We ran PBE on Hf2HF [#115] (at 6 GPa) and found that its volume is 13.4 Å³ per atom.
We ran PET-OMat-S+D3(BJ) (machine-learned potential) on ordered Hf0.5Zr0.5S2 [#115] and found that its volume is 20.2 Å³ per atom.
We ran rigid-ion Morse (force field) on Ba2CaTi3O9 [#38] (remark: doubtful) and found that its volume is 12.4 Å³ per atom.
When Ni4Hg3Sn3 [P2/m] is calculated with LDA, the volume is 16.9 Å³ per atom.
We ran LDA on In2Ga4NSb5 [P3m1] and found that its volume is 26.9 Å³ per atom.
When Ca2BiBr [#187] is calculated with PET-OMat-S (machine-learned potential), the volume is 34.5 Å³ per atom.
When Ca3MnReSe7 [I4mm] is calculated with PET-OMat-S (machine-learned potential), the volume is 25.7 Å³ per atom.
When NaBiTi2O6 [#99] (+1% biaxial strain in the (001) plane) is calculated with PW91, the volume is 12.8 Å³ per atom.
We ran PET-OMat-S (machine-learned potential) on Sr2TiRuO6 [P4/mmm] (at 6 GPa) and found that its volume is 11.9 Å³ per atom.
We ran PET-MAD-S 1.6 (machine-learned potential) on V3PdCu3In [#99] and found that its volume is 13.8 Å³ per atom.
When ordered LiTa0.5Nb0.5O3 [#146] is calculated with MACE-MPA-0 (machine-learned potential), the volume is 11.0 Å³ per atom.
When Ge3Si11 [Imm2] (-1.5% uniaxial strain along [100]) is calculated with r2SCAN, the volume is 20.5 Å³ per atom.
When Li7Cu2N3 [#166] is calculated with r2SCAN, the volume is 10.9 Å³ per atom.
When chalcopyrite-type ZnGeP2 is calculated with SevenNet-l3i5 (machine-learned potential), the volume is 20.5 Å³ per atom. Experiment gives it a volume of 20.05 Å³/atom (diffraction).
We ran MACE-MPA-0 (machine-learned potential) on HfSi5N8 [#6] and found that its volume is 11.5 Å³ per atom.
When Chevrel phase LuMo6S8 (+2.4% biaxial strain in the (0001) plane) is calculated with LDA, the volume is 17.5 Å³ per atom.